Computed values

With PBE+D3, we obtain for β-NaFeO2-type lithium gallium selenide a heat of formation of -0.90 eV per atom.

In experiments on GaMo3 (Pm-3n), the formation enthalpy is -66.4 kJ/mol, or -0.172 eV/atom (powder, high-temperature direct synthesis calorimetry). With DFT (r2SCAN), we obtain for A15 GaMo3 a heat of formation of -0.19 eV per atom.

Measurements on Al2Mg3Si3O12 (Ia-3d) find a formation enthalpy of -1484.9 kcal/mol (298 K). Calculations on Al2Mg3Si3O12 [Ia-3d, #230] with optB88-vdW yield a heat of formation of -3.11 eV per atom.

As measured, NiWO4 (P2/c) has a formation enthalpy of -1130 kJ/mol (298 K, Kubaschewski's thermochemical tables). Calculations on NiWO4 [P2/c] with revPBE+D3 (remark: D3 may have made this false) yield a heat of formation of -1.56 eV per atom.

Calculations on LaNiC2 [Amm2] with optB86b-vdW yield a heat of formation of -0.32 eV per atom.

Measurements on In2Te3 (cubic, F-43m) find a formation enthalpy of -0.396 eV/atom. Calculations on indium(III) telluride [Imm2, #44] with r2SCAN+D3 yield a heat of formation of -0.42 eV per atom.

With r2SCAN0, we obtain for Ba2ZnV2O8 [P21/c] a heat of formation of -2.88 eV per atom.

Measurements on V2O5 (Pmmn) find a formation enthalpy of -1600 kJ/mol (298 K). Calculations on α-V2O5 [Pmmn] with revPBE (remark: it relaxed far from the starting structure) yield a heat of formation of -2.19 eV per atom.

Measurements on Zn3As2 (P42/nmc) find a formation enthalpy of -0.282 eV/atom. Calculations on zinc arsenide [P42/nmc, #137] with B3LYP yield a heat of formation of -0.28 eV per atom.

Calculations on orthorhombic La4310 [Cmce, #64] with hybrid DFT (HSE06) yield a heat of formation of -2.59 eV per atom.

As measured, CoSi (P213) has a formation enthalpy of -100 kJ/mol (298 K). With r2SCAN-L, we obtain for B20 cobalt monosilicide a heat of formation of -0.44 eV per atom.

Calculations on half-Heusler TiPtSn [F-43m] with vdW-DF-cx yield a heat of formation of -0.82 eV per atom.

In the lab, PdS (P42/m) shows a formation enthalpy of -18 kcal/mol (298 K). Calculations on vysotskite (PdS) [P42/m] (on the r2SCAN structure) with RPA yield a heat of formation of -0.42 eV per atom.

Experimentally, Ni3Ti (P63/mmc) has a formation enthalpy of -140.16 kJ/mol (298 K). Calculations on D024 Ni3Ti with DFT (PBE) yield a heat of formation of -0.49 eV per atom.

Calculations on yttrium gallium garnet [Ia-3d, #230] with HSEsol yield a heat of formation of -2.77 eV per atom.

Measurements on TaN (phase not stated) find a formation enthalpy of -58.2 kcal/mol (298 K). With rev-vdW-DF2, we obtain for δ-tantalum nitride a heat of formation of -1.02 eV per atom.

Calculations on barium magnesium fluoride [Cmc21, #36] with PBE+D3 yield a heat of formation of -3.76 eV per atom.

Experiment gives BaTe (Fm-3m) a formation enthalpy of -269.6 kJ/mol, or -1.397 eV/atom. Calculations on rock salt barium telluride [Fm-3m, #225] with vdW-DF-cx yield a heat of formation of -1.83 eV per atom.

Calculations on Ta2Rb3AsS11 [Cc, #9] with hybrid DFT (HSE06) yield a heat of formation of -0.93 eV per atom.

As measured, K2O2 (Cmce) has a formation enthalpy of -494.1 kJ/mol (298.15 K). Calculations on K2O2 [Cmce] with HSEsol yield a heat of formation of -1.09 eV per atom.

Calculations on tetragonal Heusler SnFeRh2 with r2SCAN+rVV10 yield a heat of formation of -0.40 eV per atom.

When FeSb2S4 (Pnma) is measured, the formation enthalpy is -256.2 kJ/mol (298.15 K, critical compilation of equilibrium and calorimetric data). With MS2, we obtain for berthierite (FeSb2S4) [Pnma, #62] a heat of formation of -0.34 eV per atom.

With HSE06+D3, we obtain for chalcopyrite silver aluminum sulfide a heat of formation of -0.88 eV per atom.

With rev-vdW-DF2, we obtain for delafossite palladium cobaltate a heat of formation of -0.99 eV per atom.